CHGNet 0.3.0+D3(BJ) (machine-learned potential) gives chalcostibite CuSbS2 (Pnma) (-3.6% strain applied along the [010] axis) (remark: doubtful: it relaxed to a cell whose proportions differ from the given one's by over 8%) an energy relative to the unstrained structure of 2.358 meV atom⁻¹ and a uniaxial tensile stress (negative in compression) of -0.926 GPa. HSE06 predicts that Li2Ga2Se3S (Fmm2) has a calculated lowest direct bandgap of 2.894 eV. r2SCAN predicts that TaW2 (Fd-3m) has a unit-cell edge length a of 7.465 angstrom, a D_calc of 17.52 g/cm³ and a ⟨dNN⟩ of 2.791 angstrom. r2SCAN gives PtPd2Au (P4/mmm) an enthalpy of formation of -0.05 eV atom⁻¹. HSE06 gives CdZn3O4 (P-4m2) ((001) plane strained biaxially by -0.75%) a calculated band gap Eg of 1.80 eV. Experimentally, CdZn3O4 (alloy, P63mc) has a band gap of 2.46 eV (film, near-band-edge luminescence). rev-vdW-DF2 predicts that ZrAu2 (Cmmm) (remark: doubtful: it includes the strain energy of another functional's geometry) has an enthalpy of formation of -0.56 eV atom⁻¹. PBEsol gives Hg4SSe2Te (C2) an atomic volume of 29.4 Å3/atom. PBEsol gives V2CrIr2CuGa2 (P-4m2) (using the Ti2CrIr2CuGa2 cell parameters) a near-Fermi-level density of states (DOS, window half-width ≈ 0.2 eV) of 0.557 states/eV per atom. PBEsol predicts that V5MnFe4 (P4/mmm) (+3% equibiaxial strain in (001), other strain components zero) has a ⟨dNN⟩ of 2.503 angstrom, a shortest bond length from Fe to its first coordination sphere of 2.501 angstrom and a longest Fe–X distance (X = first-shell neighbor) of 2.514 angstrom. MS0 gives Zn6Sn (R-3m) (remark: doubtful: it includes the strain energy of another functional's geometry) an enthalpy of formation of 0.12 eV atom⁻¹. LDA predicts that Ta2MoS5Se (Cm) (remark: doubtful: it includes the strain energy of another functional's geometry) has an enthalpy of formation of -1.19 eV atom⁻¹. HSE06 gives HfRhAgSn (F-43m) a lowest optical phonon frequency at Γ (imaginary shown as negative) of 99.68 1/cm. vdW-DF2 predicts that PdRu6Sn4 (P3m1) (at a pressure of 9 GPa) (remark: doubtful) has an atomic volume of 17.7 Å3/atom. PET-OMat-S (machine-learned potential) gives Cr3Mo3Ge2 (R32) an atomic volume of 13.7 Å3/atom. r2SCAN gives Mo5Ir3Ni2 (Cm) (at a pressure of 10 GPa) a near-Fermi-level density of states (DOS, window half-width ≈ 0.2 eV) of 0.833 states/eV per atom. PET-OMat-S (machine-learned potential) gives Ta4Co5 (I4/mmm) an elastic stiffness constant C44 of 119.2 GPa, a νH of 0.335, a polycrystalline longitudinal sound velocity of 4.896 km/s, an isotropic aggregate VS of 2.439 km/s and a Debye temperature (elastic) of 340.1 K. HSE06 gives Rb2LiNiF6 (Fm-3m) (spins alternating (001) planes) (remark: doubtful: the cells may differ in a second way, such as a distortion that only some of them made, so their differences needn't come from the stated change) a maximum local spin moment of 0.866 Bohr magnetons. r2SCAN+rVV10 gives Sr2PbB3P3O15 (C2) (+3% axial strain along [100] at fixed cross-section) a calculated band gap Eg of 5.35 eV. rev-vdW-DF2 gives W2Mo2S5Te3 (P3m1) (-2.4% strain applied along the [11-20] axis) a calculated lowest direct bandgap of 0.787 eV. LDA predicts that CeRh3B (Pm-3m) (remark: doubtful: the average over energy may be far from the value at the Fermi level itself, and can even change the other way) has a near-Fermi-level density of states (DOS, window half-width ≈ 0.2 eV) of 2.640 states/eV per atom. HISS gives SrScS2 (Imma) (C2/m ordered phase) (remark: doubtful: it includes the strain energy of another functional's geometry) an energy relative to the R-3m ordering of 82.75 meV atom⁻¹. PET-OMAD-S (machine-learned potential) gives MgCdHg2Se4 (P3m1) (-3% equibiaxial strain in (0001), other strain components zero) an energy relative to the unstrained structure of 18.44 meV atom⁻¹ and a mean in-plane normal stress in the tension-positive convention of -3.751 GPa. vdW-DF2 predicts that In5Ga2PSb6 (R3m) (-2% biaxial strain in the (0001) plane) has an energy relative to the unstrained structure of 6.551 meV atom⁻¹ and a mean in-plane normal stress in the tension-positive convention of -1.469 GPa. r2SCAN predicts that Sc8AsP5Te2 (Immm) has a near-Fermi-level density of states (DOS, window half-width ≈ 0.4 eV) of 0.278 states/eV per atom. LDA gives TaMoN (P4/nmm) a near-Fermi-level density of states (DOS, window half-width ≈ 0.2 eV) of 0.269 states/eV per atom. PBEsol gives Ta2B (I4/mcm) (-1.5% strain applied along the [100] axis) a near-Fermi-level density of states (DOS, window half-width ≈ 0.2 eV) of 0.469 states/eV per atom, an energy relative to the unstrained structure of 4.491 meV atom⁻¹ and a uniaxial tensile stress (negative in compression) of -7.222 GPa. PBEsol gives In3PAsSb (Pm) (-1.2% strain applied along the [100] axis) an energy relative to the unstrained structure of 0.895 meV atom⁻¹ and a uniaxial tensile stress (negative in compression) of -0.812 GPa. HSE06 gives NaLiZnTe2 (P3m1) (+3% biaxial strain in the (0001) plane, other dimensions held) a ⟨dNN⟩ of 2.812 angstrom, a shortest bond length from Li to its first coordination sphere of 2.764 angstrom and a longest Li–X distance (X = first-shell neighbor) of 3.259 angstrom. PET-OMat-S (machine-learned potential) predicts that V2W2C3 (C2/m) (remark: without LO-TO splitting) has a maximum zone-center phonon frequency (no LO-TO splitting) of 756 1/cm. r2SCAN predicts that Hf6ZrTiN2 (P4/mmm) has an enthalpy of formation of -0.77 eV atom⁻¹. r2SCAN predicts that double perovskite Sr2AlNbO6 ((111) plane strained biaxially by +0.75%) (remark: doubtful) has a hole effective mass (harmonic mean over directions) of 1.177 m_e. r2SCAN predicts that Cu2Cr3VS8 (R-3m) has an enthalpy of formation of -0.94 eV atom⁻¹.